| Crystal | Symmetry | System | Functional | Remark | Result | experiment |
|---|---|---|---|---|---|---|
| Cu10ScSr | P6/mmm | +3% strain along [0001], no Poisson relaxation | GGA-PBE | - | density of states within about 0.4 eV of the Fermi level 0.500 states/eV per atom; energy relative to the unstrained cell 7.152 meV/atom; uniaxial stress, positive in tension 4.808 GPa | - |
| strontium dioxide | I41/amd | - | DFT-LDA | doubtful | density of states within about 0.4 eV of the Fermi level 0.457 states/eV per atom | - |
| ordered CoSn0.5Si0.5 | Imm2 | -1% (100) biaxial strain | DFT-LDA | - | density of states within about 0.4 eV of the Fermi level 0.649 states/eV per atom | - |
| Cu3Sr2O4Cl2 | I4/mmm | - | r²SCAN | - | density of states within about 0.4 eV of the Fermi level 0.165 states/eV per atom; spin polarisation near the Fermi level 11.38 %; largest spin moment on one atom 0.657 μB | ordered moment 0.8 μB (single crystal, for Cu, 10 K, neutron diffraction) |
| Co2SiO4 | Fd-3m | +2% uniaxial strain along [001], other dimensions held | GGA-PBE | - | density of states within about 0.4 eV of the Fermi level 0.607 states/eV per atom; spin polarisation near the Fermi level -98.20 %; largest spin moment on one atom 2.596 μB; energy relative to the unstrained cell 3.262 meV/atom; uniaxial stress, positive in tension 5.601 GPa | unstrained Co2SiO4 (orthorhombic, Pnma): ordered moment 3.3 μB (for Co, 4.2 K) |
| TiSeTe | Pm | lattice fixed to that of MoSeTe | optB88-vdW | - | density of states within about 0.4 eV of the Fermi level 0.464 states/eV per atom | - |
| CuAu-I-type platinum manganese | - | +3% (001) biaxial strain | GGA-PBEsol | doubtful: the run may have ended in a false, metastable or unconverged electronic or spin state | density of states within about 0.4 eV of the Fermi level 0.526 states/eV per atom; highest zone-centre vibration of the computed cell 230.4 cm⁻¹; largest spin moment on one atom 3.566 μB; energy relative to the unstrained cell 15.11 meV/atom; mean in-plane stress, positive in tension 5.557 GPa | unstrained MnPt (P4/mmm): ordered moment 4.3 μB (for Mn, atomically ordered) |
| WMoS4 | Pm | - | DFT-LDA | - | density of states within about 0.4 eV of the Fermi level 0.317 states/eV per atom | - |
| Ge3Si5C4 | Pm | - | GGA-PBEsol | - | density of states within about 0.4 eV of the Fermi level 0.177 states/eV per atom | - |
| FeCu3 | P4/mmm | +2.4% biaxial strain in the (001) plane, other dimensions held | GGA-PBEsol | - | density of states within about 0.4 eV of the Fermi level 1.065 states/eV per atom; largest spin moment on one atom 2.776 μB; mean in-plane stress, positive in tension 7.484 GPa | - |
| Ga5AlN4P2 | P3m1 | -4.5% biaxial strain in the (0001) plane | GGA-PBEsol | - | density of states within about 0.4 eV of the Fermi level 0.124 states/eV per atom | - |
| Sn5Ge | Cm | under biaxial strain of +3.6% in the (010) plane, other dimensions fixed | TPSS | - | density of states within about 0.4 eV of the Fermi level 0.129 states/eV per atom | - |
| Nb3WS8 | P-6m2 | +1% (0001) biaxial strain | LDA (VWN) | doubtful | density of states within about 0.4 eV of the Fermi level 0.524 states/eV per atom | - |
| Mo2TaC3 | P-6m2 | +1.6% [0001] uniaxial strain | PBE+SOC | - | density of states within about 0.4 eV of the Fermi level 0.401 states/eV per atom | - |
| E-phase NiTiSi | - | +2% (001) biaxial strain | RPBE | - | density of states within about 0.4 eV of the Fermi level 0.599 states/eV per atom | - |
| Co3Pd2 | I4/mmm | spins alternating (100) planes | DFT-LDA | - | density of states within about 0.4 eV of the Fermi level 1.745 states/eV per atom; largest spin moment on one atom 1.812 μB | - |
| TaSiC2 | P3m1 | +2% (0001) biaxial strain | GGA-PBE | - | density of states within about 0.4 eV of the Fermi level 0.279 states/eV per atom | - |
| VW2N3 | R32 | - | GGA-PBE | - | density of states within about 0.4 eV of the Fermi level 0.490 states/eV per atom | - |
| C14 Laves phase TiFe2 | P63/mmc | - | DFT-LDA | - | density of states within about 0.4 eV of the Fermi level 1.302 states/eV per atom; spin polarisation near the Fermi level -6.94 %; largest spin moment on one atom 0.632 μB | ordered moment 1.4 μB (for Fe, the largest, on the 6h site, at 4 K) |
| Pt3NbS6Se2 | P2/m | at p = 2 GPa | PBE+D3(BJ) | doubtful | density of states within about 0.4 eV of the Fermi level 0.367 states/eV per atom | - |
| Si | Pm-3m | - | GGA-PBEsol | doubtful | density of states within about 0.4 eV of the Fermi level 0.436 states/eV per atom | - |
| PdIrFe2 | P4/mmm | under biaxial strain of +1.6% in the (001) plane, other dimensions fixed | GGA-PBE | doubtful: the average over energy may be far from the value at the Fermi level itself, and can even change the other way | density of states within about 0.4 eV of the Fermi level 0.818 states/eV per atom | - |
| Pt2Ge | Pnma | lattice fixed to that of Co2Ge | LDA (VWN) | - | density of states within about 0.4 eV of the Fermi level 0.311 states/eV per atom | - |
| Sn3Pb5Si4 | P3m1 | - | GGA-PBEsol | - | density of states within about 0.4 eV of the Fermi level 0.443 states/eV per atom | - |